Calculated properties

Zn3In2Se6 (R3) by an optimally tuned hybrid with spin-orbit coupling -> calculated band gap 2.32 eV
LiBiO2 (Pbcm) by HSE -> calculated band gap 2.50 eV
Ag2Al2TeSe3 (C2) by HSE -> calculated band gap 2.20 eV
Pb2TiO4 (Pnma) by HSE -> calculated band gap 3.48 eV
Zr2S3 (Fddd) by r²SCAN -> calculated band gap 0.00 eV
SrBiVO5 (P-1) by HSE -> calculated band gap 3.97 eV
RbSnIO6 (P6_322), start: r²SCAN by GW (G0W0 from r2SCAN) -> calculated band gap 5.24 eV
DyAgO2 (R-3m) by GW (G0W0 from r2SCAN) (remark: 4f levels left out) -> calculated band gap 4.23 eV
tetrafluorobenzoquinone (P2_1/c) by QSGW -> calculated band gap 5.68 eV
Mg3TiO2(BO3)2 (P2_1/m) by HSE -> calculated band gap 1.47 eV
LiPb11Sn4Te16 (Cm), spin polarisation off by HSEsol -> calculated band gap 0.00 eV
CsBaI3 (Pnma) by r2SCAN+rVV10 -> calculated band gap 4.02 eV
Sr6CaSn(BO3)6 (R-3) by HSE -> calculated band gap 5.88 eV
Rb2Te3 (Pnma) by HSE -> calculated band gap 1.38 eV
monoclinic zinc metasilicate pyroxene by HSE -> calculated band gap 5.59 eV
ordered In0.75Ga0.25Sb (I-42m) by HSE -> calculated band gap 0.43 eV
BaSiP2 (I-42d) by HSE -> calculated band gap 1.51 eV
magnesium thioaluminate (R-3m) by HSE -> calculated band gap 3.00 eV; vs measured: MgAl2S4 (Pnma): optical gap = 4.33 eV (at 13 K, by optical absorption, on a single crystal)
ordered MgTe0.25Se0.75 (R3m) by HSE -> calculated band gap 2.43 eV
disodium trititanate (P2_1/m) by DD-r2SCANH -> calculated band gap 5.78 eV; vs measured: optical gap = 3.7 eV (pristine, undoped, UV-vis diffuse reflectance)
LaCuTeSe (P2_1/c) by DD-r2SCANH with spin-orbit coupling -> calculated band gap 0.91 eV
erbium(III) selenite (P-1) by HSE (remark: 4f levels left out) -> calculated band gap 5.50 eV
Pt4Te3I4 (P-1) by HSE06+D3 -> calculated band gap 1.10 eV
Al2SiSe (I-42d) by HSE -> calculated band gap 1.77 eV